| crystal | space group | case | method | result | experiment |
|---|---|---|---|---|---|
| MoSi2-type Ti2Pd | - | +1.5% uniaxial strain along [001], other dimensions held | r2SCAN meta-GGA | mean distance to the nearest neighbour 2.749 Å; shortest distance from Pd to its first shell of neighbours 2.749 Å; longest distance from Pd to its first shell of neighbours 2.749 Å | - |
| Au1 Cu3 In1 Pd1 | #156 | - | HSEsol | calculated band gap 0.00 eV | - |
| C10H6Ga2F4N4 | #12 | - | HSE06+D3(BJ) | calculated smallest direct gap 5.027 eV | - |
| full-Heusler TiCo2Ga | - | - | DFT (PBEsol) | volume 11.9 Å³/atom | volume = 12.47 Å³/atom (diffraction) |